First-principles data

La₃PtPd₈ intermetallic (space group R-3m, No. 166)
functional: r2SCAN
cell volume per atom: 19.2 Å³ per atom

BN (space group P-6m2, No. 187), +3% uniaxial strain along [1-100]
functional: GFN1-xTB (tight binding)
cell volume per atom: 9.4 Å³ per atom
experimental value: unstrained BN (F-43m): volume = 5.91 Å³/atom (diffraction)